We ran rVV10 on C6H8O5 (space group #13) (P = 1 GPa) and found that its V/N is 7.9 A^3/atom. As measured, C6H8O5 (P2/c) at ambient pressure has a volume of 8.54 Å³/atom (203 K, diffraction).
We ran DD-r2SCANH on ordered Mg0.5Hg0.5Te (space group #39) and found that its calculated VBM–CBM gap is 1.58 eV.
When WTa2S2Se4 (space group #8) is calculated with PET-OMAD-S (machine-learned potential) (remark: doubtful: it includes the strain energy of another functional's geometry), the heat of formation is -0.86 eV per atom.
When TaSbRh6 (space group #123) (-2.4% [110] uniaxial strain) is calculated with r2SCAN+D3(BJ)-ATM+SOC, the electronic density of states near the Fermi level (within about 0.2 eV) is 0.573 states/eV per atom.
We ran PBEsol on In3Al2N4As (space group Imm2) (+1.6% biaxial strain in the (001) plane, other dimensions held) and found that its electronic density of states near the Fermi level (within about 0.2 eV) is 0.084 states/eV per atom, its energy relative to the unstrained structure is 6.345 meV per atom and its mean in-plane stress σ∥ (positive = tensile) is 4.183 GPa.
We ran mBJ on Cd4Zn4Se7Te (space group #25) (sheared by +1.5% between the [001] and [100] axes) and found that its calculated VBM–CBM gap is 1.93 eV.
When Sc2GeTe4 (space group Fd-3m) is calculated with PBEsol, the bulk modulus is 43 GPa.
We ran PET-MAD-S 1.6 (machine-learned potential) on La3Li2Sn2 (space group Immm) (+2.4% biaxial strain in the (001) plane) and found that its V/N is 29.8 A^3/atom.
We ran r²SCAN on VNi2Ga (space group #11) and found that its V/N is 11.9 A^3/atom. In the lab, VNi2Ga (Fm-3m) shows a volume of 12.23 Å³/atom (diffraction).
We ran HSE06 on Ba4Mg4AlGa3 (space group #107) (+0.75% [110] uniaxial strain) and found that its calculated VBM–CBM gap is 0.00 eV.
When Ca3Ni8In (space group #160) (P = 20 GPa) is calculated with PBEsol, the electronic density of states near the Fermi level (within about 0.4 eV) is 0.703 states/eV per atom.
We ran PBEsol on Mo2Ag3Co3 (space group Amm2) (+3% uniaxial strain along [010], other dimensions held) and found that its mean nearest-neighbour distance is 2.489 Å, its smallest first-neighbour distance of molybdenum is 2.304 Å and its longest Mo bond length in the first coordination shell is 2.861 Å.
We ran HSE03 on CuInSb (space group #107) and found that its V/N is 21.7 A^3/atom.
We ran PBEsol on CoB (space group #141) ((001) biaxial strain, ε∥ = +1%, ε⊥ = 0) and found that its electronic density of states near the Fermi level (within about 0.2 eV) is 0.728 states/eV per atom, its energy relative to the unstrained structure is 3.289 meV per atom and its mean in-plane stress σ∥ (positive = tensile) is 6.640 GPa.
We ran HSEsol on SrW2O6 (space group #12) and found that its calculated minimum direct energy gap is 2.501 eV.
When Cs2HfF4Cl2 (space group C2/m) is calculated with TM (remark: doubtful: it relaxed to a cell whose proportions differ from the given one's by over 8%), the heat of formation is -3.07 eV per atom.
We ran r²SCAN on W6Mo3Cr3C7N5 (space group #1) (under biaxial strain of +1% in the (001) plane) and found that its electronic density of states near the Fermi level (within about 0.4 eV) is 0.335 states/eV per atom, its energy relative to the unstrained structure is 4.510 meV per atom and its mean in-plane stress σ∥ (positive = tensile) is 7.280 GPa.
When C16H10ZnN4O2 (space group P-1) (at 2 GPa) is calculated with PBEsol+D3(BJ), the hole effective mass (harmonic mean over directions) is 1.905 m₀.
We ran HSE06 on TaNb6 (space group #139) and found that its calculated VBM–CBM gap is 0.00 eV.
When BaCdAsF (space group #129) (-0.75% [001] uniaxial strain) is calculated with evGW0@PBEsol, the calculated VBM–CBM gap is 1.59 eV.
We ran HSEsol on C7H8O2Te (space group #2) and found that its calculated minimum direct energy gap is 2.946 eV.
We ran PET-MAD-S 1.6 (machine-learned potential) on BaRa2In3Si3H3 (space group #146) and found that its lowest zone-center optical phonon frequency (negative if imaginary) is 50.14 cm⁻¹.
We ran HSE06+D3(BJ) on C6H12AgN2O8 (space group #2) (under biaxial strain of +2.4% in the (001) plane) and found that its calculated VBM–CBM gap is 0.00 eV.
We ran PBEsol on W2TiTa2C5 (space group #160) and found that its V/N is 10.5 A^3/atom.